## SiGe15 (space group P3m1), +1% biaxial strain in the (0001) plane
GFN1-xTB (tight binding) results
energy relative to the unstrained cell: 2.086 meV/atom
mean in-plane stress, positive in tension: 1.354 GPa

## Zr2Ta3C5 (space group R-3m), -2.4% biaxial strain in the (0001) plane
DFT (PBEsol) results
volume: 11.2 Å³/atom

## CdCu3O4 (space group P3m1)
DFT (PBE) results
energy of formation: -0.52 eV/atom

## Li4Rh2HgSi (space group R3m)
PET-OMAD-S (machine-learned potential) results
remark: without LO-TO splitting
top optical phonon: 454 cm-1

## TaWN2 (space group P-3m1)
MACE-MPA-0 (machine-learned potential) results
volume: 10.4 Å³/atom

## CuS (space group P42/mmc), +3% uniaxial strain along [110]
DFT (PBEsol) results
volume: 17.6 Å³/atom
measured: unstrained CuS (P63/mmc): volume 16.82 Å³/atom (55 K, diffraction)

## CuMg (space group Pm-3m), +2.25% shear strain between [001] and [110]
DFT (PBEsol) results
remark: without LO-TO splitting
top optical phonon: 255 cm-1

## ordered W0.75Mo0.25S2 (space group No. 187), -4.5% (0001) biaxial strain
PBE+D3(BJ) results
calculated band gap: 0.97 eV
measured: W0.75Mo0.25S2 (alloy, P63/mmc): optical gap 1.9 eV (1 layer, reflectance contrast at room temperature)